Simulation summary

In6N2P3Sb in No. 6, neutral In_P defect (site 1 of 3), 24-atom host supercell, chemical potentials taken from the elemental phases by r2SCAN meta-GGA → formation energy 2.60 eV
Al3ZnNi4 (110) surface in No. 123, 8.1-Å-thick slab by SG4 → density of states within about 0.2 eV of the Fermi level 0.544 states/eV per atom
Nb2Ir9Rh in P4/mmm, Au substituting for Ir (site 2 of 4), 2.78% Au by DFT (PBEsol) → density of states within about 0.4 eV of the Fermi level 0.798 states/eV per atom
BaLi2SiSTe3 in No. 8 by r2SCAN meta-GGA → electron effective mass 0.38 electron masses
Al3Co3Si4 in No. 229, Zn_Al defect, 1 out of 12 by optB86b-vdW → density of states within about 0.4 eV of the Fermi level 0.292 states/eV per atom
ordered Ga0.75Al0.25As0.5Sb0.5 (010) surface in No. 8, 8.4-Å-thick slab by r2SCAN meta-GGA → theoretical smallest direct gap 1.276 eV
CsTeSe3 (001) surface in No. 14, 6.5-Å-thick slab by HSE06 hybrid DFT → mean distance to the nearest neighbour 2.656 Å, distance between the film's outermost nuclei 5.261 Å, shortest distance between two atoms 2.364 Å
TaCrB4 in P6/mmm, Cu substituting for Cr, 1 in 4 by r2SCAN meta-GGA → density of states within about 0.4 eV of the Fermi level 0.188 states/eV per atom, spin polarisation near the Fermi level 17.98 %, net spin moment of the cell 7.326 μB, largest spin moment on one atom 2.488 μB
Ga4CoCa in No. 63, Ge_Ga defect (4-fold site), 12.5% Ge doping by vdW-DF → density of states within about 0.4 eV of the Fermi level 0.544 states/eV per atom
In4N2AsSb in Pmm2 by HSE06 hybrid DFT → density of states within about 0.4 eV of the Fermi level 0.141 states/eV per atom
Co2LaAsN (100) surface in No. 63, 7.5-Å-thick slab by r2SCAN meta-GGA → work function 3.57 eV
ordered MgS0.25Te0.75 in No. 25, As_S defect, 1 out of 4 by r2SCAN meta-GGA → substitution energy 2.95 eV
ReTl2Cl6 in No. 225 by HSE06 hybrid DFT (remark: not the ground state) → largest spin moment on one atom 2.100 μB
Ti2CrTe4 (110) surface in No. 12, 3.6-Å-thick slab by HSE06 hybrid DFT (remark: doubtful) → theoretical band gap 1.06 eV
SnPbS2 (10-10) surface in No. 164, 11.9-Å-thick slab by DFT (PBEsol) → electron affinity 4.00 eV
AgRbH2Br4 (010) surface in No. 23, 12.1-Å-thick slab by HLE16 → ionization energy 7.84 eV
U2O2Te in I4/mmm by r2SCAN meta-GGA (remark: doubtful) → density of states within about 0.4 eV of the Fermi level 0.564 states/eV per atom, spin polarisation near the Fermi level 99.76 %
Li2SiO3 in Cmc21, (110) surface, 9.3 Å film by PBEsol+D3(BJ) (remark: doubtful: it includes the strain energy of another functional's geometry) → surface energy 1.33 J/m²
AlHf4P (101) surface in No. 124, 8.2-Å-thick slab by r2SCAN+SOC → work function 3.58 eV
Sc8C3O in No. 166, In_Sc defect (next to 3 C), 1 out of 16 by r2SCAN+SOC (remark: doubtful: it includes the strain energy of another functional's geometry) → substitution energy 1.54 eV
Al2RhNb (110) surface in No. 123, 8.3-Å-thick slab by r2SCAN meta-GGA → density of states within about 0.2 eV of the Fermi level 0.599 states/eV per atom
c-In2O3, Ti_In defect (site 1 of 2), 1 out of 16 by r2SCAN+D3(BJ)-ATM → theoretical widest gap near the Fermi level 1.862 eV, theoretical gap between filled and empty levels 0.000 eV; vs lab value: undoped In2O3 (bixbyite, Ia-3): band gap = 2.7 eV (indirect, from optical absorption, approximate)
VTi4O8 in No. 12 by r2SCAN+rVV10 → density of states within about 0.4 eV of the Fermi level 0.382 states/eV per atom, spin polarisation near the Fermi level 17.28 %, largest spin moment on one atom 1.544 μB
cubic FeBaO3 by PBEsol+DMFT → largest lasting moment of a d shell in the paramagnet 3.756 μB, largest instantaneous moment of a d shell 3.919 μB
Rh2AgSe4 in I41/amd by r2SCAN+rVV10 → density of states within about 0.4 eV of the Fermi level 0.497 states/eV per atom
In2PdSr2 in No. 12 by PET-MAD-S 1.6 (machine-learned potential) (remark: without LO-TO splitting) → highest zone-center phonon 145 cm⁻¹
elpasolite BiNaCs2Cl6, O_Cl defect, 1 out of 18 by DFT (PBEsol) → net spin moment of the cell 1 μB, largest spin moment on one atom 0.283 μB
W5TaAs6 in No. 38 by r2SCAN meta-GGA → density 13.35 g/cm³, mean distance to the nearest neighbour 2.581 Å, lattice constant a 12.96 Å, lattice constant b 3.274 Å, lattice constant c 9.085 Å, mean distance from W to its 5 nearest neighbours 2.612 Å
In4HgSeTe2 in P2/m, Ga substituting for Hg, 1 in 4 by r2SCAN meta-GGA → lattice constant a 7.261 Å, lattice constant b 4.348 Å, lattice constant c 7.556 Å, mean distance from the doped site to its 6 nearest neighbours 2.844 Å, change in volume per atom -1.006 %
Sb7As in No. 42 by HSE06+D3(BJ) (remark: doubtful) → density of states within about 0.4 eV of the Fermi level 0.106 states/eV per atom
Mn2FeGa in F-43m by PBEsol+SOC (remark: doubtful) → magnetic moment 0.27 μB per atom; vs lab value: Mn2FeGa (tetragonal Heusler (D0_22-type), I4/mmm): saturation moment per atom = 0.1775 μB (5 K, magnetometry)
MgCd4Te5 in R3m, Se substituting for Te (site 5 of 5), 1 in 20 by HSE06 hybrid DFT → substitution energy -0.34 eV